Simulation summary

## AgBS2 in C2/c, monoclinic, (001) plane strained biaxially by -3%, remaining dimensions unchanged
PBEsol+D3(BJ) results
calculated bandgap energy: 1.38 eV

## RbKO2 in C2/c, monoclinic, +2.25% strain applied along the [001] axis
HLE16 results
calculated bandgap energy: 3.77 eV

## ScVO4 (scandium vanadate) in P2/c, monoclinic, at 12 GPa
DFT (PBEsol) results
calculated bandgap energy: 1.84 eV
experimental value: ScVO4 (I41/amd) at ambient pressure: optical gap = 3.49 eV (77 K, lowest band of the luminescence excitation spectrum)

## Ca2Co3Au in R-3m, rhombohedral
HSE06 hybrid DFT results
calculated bandgap energy: 0.00 eV

## Ta2MoLi in P4/mmm, tetragonal
WC results
calculated bandgap energy: 0.00 eV

## monoclinic ZrO2 in P21/c, -3.6% uniaxial strain along [010], other dimensions held
GW (G0W0 from HSE06) results
calculated bandgap energy: 6.07 eV
experimental value: unstrained ZrO2 (P21/c): band gap = 5.5 eV

## In3AlAs2Sb2 in P3m1, trigonal, +2% strain applied along the [0001] axis
r2SCAN meta-GGA results
calculated bandgap energy: 0.00 eV

## CsK2AsO4 in I-42m, tetragonal, at 2.5 GPa
DFT (PBEsol) results
calculated bandgap energy: 3.83 eV

## BaSr2Ca3Mg6 in C2/m, monoclinic
HSE06 hybrid DFT results
calculated bandgap energy: 0.00 eV

## Sc2Bi3Sb3S12 in R3, rhombohedral
r2SCAN meta-GGA results
calculated bandgap energy: 2.00 eV

## Mg3HfTi2N6 in C2/m, monoclinic
RS-DDH results
calculated bandgap energy: 1.42 eV

## WFeCoSi in F-43m
r2SCAN+rVV10 results
calculated bandgap energy: 0.00 eV

## TaNiAl in P-6m2, hexagonal, lattice fixed to that of TaNiGa
r2SCAN+rVV10 results
calculated bandgap energy: 0.00 eV

## β-sodium disulfide, (0001) plane strained biaxially by +2%
GW (G0W0 from PBE) results
calculated bandgap energy: 3.05 eV

## ScAlO3 in R3c
MVS results
calculated bandgap energy: 5.42 eV

## Ca4H7F in P-43m, cubic
DFT (PBEsol) results
calculated bandgap energy: 0.85 eV

## V3CN2 in Amm2, orthorhombic
HSE06 hybrid DFT results
calculated bandgap energy: 0.00 eV

## MgHgTe2 in I-42d, tetragonal, at 3 GPa
HSE06 hybrid DFT results
calculated bandgap energy: 1.84 eV

## LT-TiPtGe, (001) plane strained biaxially by -0.8%
HSE06 hybrid DFT results
calculated bandgap energy: 1.64 eV

## SrNb2Au2 in I4/mmm, tetragonal
DFT (PBEsol) results
calculated bandgap energy: 0.00 eV

## chalcopyrite magnesium silicon arsenide in I-42d, tetragonal, (110) plane strained biaxially by -1%
mTASK results
calculated bandgap energy: 2.34 eV
experimental value: unstrained MgSiAs2 (I-42d): optical gap = 1.83 eV (at an unstated temperature)

## MnBeZn2O4 in I-42m, -2.4% uniaxial strain along [110]
r2SCAN+rVV10 results
calculated bandgap energy: 0.65 eV

## RbNaZnO2 in C2/c, monoclinic, lattice fixed to that of KNaZnO2
optB88-vdW results
calculated bandgap energy: 2.08 eV

## Al3P2N in I-4m2, tetragonal
HSE06 hybrid DFT results
calculated bandgap energy: 1.69 eV

## Hf2TiN in Cmmm, orthorhombic
HISS results
calculated bandgap energy: 0.00 eV

## B2Al2NAs3 in C2, monoclinic
HSE06 hybrid DFT results
calculated bandgap energy: 0.58 eV

## CdMgZn3STe4 in Cm, monoclinic
r2SCAN meta-GGA results
calculated bandgap energy: 1.69 eV

## La6Al2O in Fm-3m, cubic, +1.5% strain applied along the [110] axis
HISS results
calculated bandgap energy: 0.00 eV

## Zr4PdAg3 in P4/mmm, tetragonal
DFT (PBEsol) results
calculated bandgap energy: 0.00 eV

## AgTeO in P1, triclinic
HSE12 results
calculated bandgap energy: 1.63 eV

## alpha′-CoFe, (111) plane strained biaxially by -2%
mTASK results
calculated bandgap energy: 0.00 eV
experimental value: unstrained CoFe (phase not stated): band gap = 0 eV (metallic, no gap)

## Ta5WLi4 in Cmmm, orthorhombic
r2SCAN meta-GGA results
calculated bandgap energy: 0.00 eV